With PBE+D3, we obtain for wurtzite cadmium selenide a bulk elastic modulus of 49 GPa. Measurements on CdSe (P63mc) find a bulk modulus of 53 GPa.
With DFT-PBEsol, we obtain for HfMoCN [P3m1] (+3% biaxial strain in the (0001) plane, other dimensions held) a DOS within ~0.2 eV of EF of 0.452 states/eV per atom, a mean Fermi velocity ⟨vF⟩ of 3.737 10⁵ m/s, an E_strained − E_unstrained of 40.94 meV atom⁻¹ and an average of the two in-plane principal stresses (tension taken as positive) of 19.07 GPa.
Calculations on BaSrZr2O6 [Amm2] (+2.4% uniaxial strain along [001]) with DFT-PBEsol (remark: doubtful) yield a reciprocal of the direction-averaged inverse hole effective mass of 1.484 m_0.
With PBE+rVV10L, we obtain for InVN₂Cl₂ [Cm] ((100)-plane biaxial strain: -1%) a calculated Eg (direct) of 1.532 eV.
With PET-MAD-S 1.6 (machine-learned potential), we obtain for ordered Mg₀.₅Cd₀.₅Se₀.₇₅Te₀.₂₅ [P3m1] a mean atomic volume of 29.3 A^3/atom.
With BLYP, we obtain for CoSnN₂ [P3m1] a mean atomic volume of 13.9 A^3/atom.
Calculations on GaBS₂ [P6̄m2] ((0001)-plane biaxial strain: -2.4%) with HSE06@PBE yield a calculated Eg (direct) of 3.739 eV.
With PBE0, we obtain for ordered AlAs₀.₂₅Sb₀.₇₅ [Cm] ((010)-plane biaxial strain: -0.75%) a calculated Eg (direct) of 2.100 eV.
With DFT-PBEsol, we obtain for Ge₂ZrSiO₆ [Pmm2] a mean atomic volume of 12.1 A^3/atom.
Calculations on ordered Hf₀.₇₅Zr₀.₂₅Se₂ [P4̄2m] with DFT-PBE (remark: doubtful) yield a reciprocal of the direction-averaged inverse hole effective mass of 0.717 m_0.
With DFT-PBEsol, we obtain for ZnGaPS [R3m] a lowest optical phonon frequency at Γ (imaginary shown as negative) of 70.13 cm-1.
With CHGNet 0.3.0 (machine-learned potential), we obtain for defect chalcopyrite cadmium gallium telluride [I4̄] ((001)-plane biaxial strain: +2.4%) a mean atomic volume of 34.4 A^3/atom. In experiments on unstrained CdGa2Te4 (I-4), the volume is 31.32 Å³/atom (diffraction).
With DFT-PBE, we obtain for ordered Hf₀.₂₅Zr₀.₇₅O₂ [Pmm2] ((010)-plane biaxial strain: +1%) a lowest optical phonon frequency at Γ (imaginary shown as negative) of -40.02 cm-1.
Calculations on GeF₂ (germanium difluoride) [Pnma] (-1.5% [010] uniaxial strain) with vdW-DF yield an electron effective mass m* of 1.01 m_0.
With DFT (LDA), we obtain for Al₂O₃ (aluminum oxide) [R3m] ((0001)-plane biaxial strain: +1.5%) a lowest optical phonon frequency at Γ (imaginary shown as negative) of 230.3 cm-1.
With DFT-PBEsol, we obtain for Li₂CoTiO₄ [P2/m] a magnetization M of 0.12 μ_B/atom.
With DFT-r2SCAN, we obtain for Mn₃Rh₂Al₃ [P6̄m2] a magnetization M of 1.50 μ_B/atom.
With PET-OMAD-S (machine-learned potential), we obtain for HfO2 [P42/nmc] (+2.25% biaxial strain in the (001) plane) an E_strained − E_unstrained of 18.81 meV atom⁻¹ and an average of the two in-plane principal stresses (tension taken as positive) of 12.02 GPa.
Calculations on ordered MgSn₀.₅Ge₀.₅O₃ [R3] with MACE-MPA-0 (machine-learned potential) yield a Voigt–Reuss–Hill shear modulus of 96.73 GPa, a Young's modulus (Voigt–Reuss–Hill average) of 244.8 GPa, an elastic tensor component C11 of 313.7 GPa, an elastic tensor component C12 of 116.5 GPa, an elastic tensor component C13 of 104.9 GPa and an elastic tensor component C33 of 286.5 GPa.
Calculations on perovskite lanthanum vanadite [Pnma] ((001)-plane biaxial strain: -1%) with SevenNet-0 (machine-learned potential) yield an E_strained − E_unstrained of 1.254 meV atom⁻¹ and an average of the two in-plane principal stresses (tension taken as positive) of -1.428 GPa.
With vdW-DF-cx, we obtain for ZrO₂ (zirconium dioxide) [P4₂/nmc] a Voigt–Reuss–Hill shear modulus of 83.85 GPa, a Young's modulus (Voigt–Reuss–Hill average) of 221.0 GPa, an elastic tensor component C11 of 372.1 GPa, an elastic tensor component C12 of 223.9 GPa and an elastic tensor component C13 of 77.46 GPa. Experiment gives it a Young's modulus of 210 GPa (tetragonal, ceramic, approximate value, Y2O3-stabilised). Experiment gives ZrO2 (monoclinic, P21/c) a shear modulus of 96.5 GPa.
Calculations on Hg₂BeTe₃ [P3m1] with MACE-MPA-0 (machine-learned potential) yield a Voigt–Reuss–Hill shear modulus of 15.18 GPa, a Young's modulus (Voigt–Reuss–Hill average) of 40.46 GPa, an elastic tensor component C11 of 60.28 GPa, an elastic tensor component C12 of 30.76 GPa, an elastic tensor component C13 of 24.97 GPa and an elastic tensor component C33 of 83.19 GPa.
Calculations on TiO2(B) [C2/m] (at 6 GPa) with Buckingham (force field) yield a mean atomic volume of 11.6 A^3/atom. Measurements on TiO2 (P42/mnm) at ambient pressure find a volume of 10.41 Å³/atom (diffraction).
With DFT-r2SCAN, we obtain for In₂GaSb₂As [Imm2] a Debye temperature from elastic constants of 231.5 K.
With DFT-r2SCAN, we obtain for La₂IrIn₈ [P4/mmm] (under biaxial strain of +3.6% in the (001) plane, other dimensions fixed) a DOS within ~0.4 eV of EF of 0.424 states/eV per atom, an E_strained − E_unstrained of 29.81 meV atom⁻¹ and an average of the two in-plane principal stresses (tension taken as positive) of 4.795 GPa.
With BLYP, we obtain for Ga₂AlSb₃ [P3m1] a mean atomic volume of 32.0 A^3/atom.
With DFT-r2SCAN, we obtain for Ag₃Mn₂FeO₆ [P3̄m1] a maximum spin magnetic moment on a single atom of 4.150 Bohr magnetons.
Calculations on a 2D slab of GeBiGaTe₄ with DFT-PBE yield a DOS within ~0.2 eV of EF of 0.340 states/eV per atom.
Calculations on ordered SnS₀.₅Te₀.₅ [P4/mmm] (at p = 1 GPa) with DFT-r2SCAN yield a mean atomic volume of 28.2 A^3/atom.
With DFT-r2SCAN, we obtain for LiBS₂ (lithium metathioborate) [P3m1] (under uniaxial strain of +2% in the [0001] direction, other dimensions fixed) (remark: doubtful) a reciprocal of the direction-averaged inverse hole effective mass of 0.889 m_0.
With DFT-PBEsol, we obtain for ZnSnN₂ (zinc tin nitride) [P6̄m2] a calculated bandgap energy of 0.00 eV.
With PW91, we obtain for Ag3Cu2In [P-6m2] (+3% biaxial strain in the (0001) plane) (remark: doubtful) an E_strained − E_unstrained of 14.16 meV atom⁻¹.